In3AlSb3P (P3m1) was studied in PET-OMAD-S (machine-learned potential), where its elastic stiffness constant C44 equals 19.54 GPa, its Poisson's ratio (Voigt–Reuss–Hill average) equals 0.298, its empirically predicted hardness HV equals 3.335 GPa, its vL (polycrystal) equals 3.850 km/s, its polycrystalline shear wave velocity equals 2.064 km/s and its ΘD (elastic) equals 219.1 K.

Heusler HfNi2Sn was studied in HSE, where its elastic stiffness constant C44 equals 88.09 GPa, its Poisson's ratio (Voigt–Reuss–Hill average) equals 0.334, its vL (polycrystal) equals 4.686 km/s, its polycrystalline shear wave velocity equals 2.341 km/s and its ΘD (elastic) equals 316.2 K. As measured, it has a Debye temperature of 280 K (calorimetric, low-temperature specific heat).

Within optB88-vdW, AuSeTl (P4/nmm, no. 129) (remark: doubtful: it relaxed to a cell whose proportions differ from the given one's by over 8%) is found to have an elastic stiffness constant C44 of 1.04 GPa and a Poisson's ratio (Voigt–Reuss–Hill average) of 0.439.

CdGa4P4Se (R3m) was studied in PET-OMAD-S (machine-learned potential), where its elastic stiffness constant C44 equals 33.34 GPa, its Poisson's ratio (Voigt–Reuss–Hill average) equals 0.274, its vL (polycrystal) equals 5.173 km/s, its polycrystalline shear wave velocity equals 2.888 km/s and its ΘD (elastic) equals 344.5 K.

WCrSi4C6 (P3m1) was studied in SevenNet-0 (machine-learned potential), where its elastic stiffness constant C44 equals 59.58 GPa, its Poisson's ratio (Voigt–Reuss–Hill average) equals 0.342, its vL (polycrystal) equals 7.500 km/s, its polycrystalline shear wave velocity equals 3.677 km/s and its ΘD (elastic) equals 557.3 K.

ordered Zn0.4Hg0.6Te (I-4m2, no. 119) was studied in PET-OMat-S+D3(BJ) (machine-learned potential), where its elastic stiffness constant C44 equals 22.68 GPa, its Poisson's ratio (Voigt–Reuss–Hill average) equals 0.339, its vL (polycrystal) equals 2.978 km/s, its polycrystalline shear wave velocity equals 1.471 km/s and its ΘD (elastic) equals 154.5 K.

CFe2LaZn2 (P4/mmm, no. 123) (in the LaRu2Zn2C lattice) was studied in PET-OMat-S (machine-learned potential), where its elastic stiffness constant C44 equals 62.52 GPa, its Poisson's ratio (Voigt–Reuss–Hill average) equals 0.214, its vL (polycrystal) equals 4.349 km/s, its polycrystalline shear wave velocity equals 2.623 km/s and its ΘD (elastic) equals 342.2 K.

δ-Al3Pd2 was studied in PET-OMat-S (machine-learned potential), where its elastic stiffness constant C44 equals 60.89 GPa, its Poisson's ratio (Voigt–Reuss–Hill average) equals 0.289, its vL (polycrystal) equals 5.886 km/s, its polycrystalline shear wave velocity equals 3.208 km/s and its ΘD (elastic) equals 420.5 K.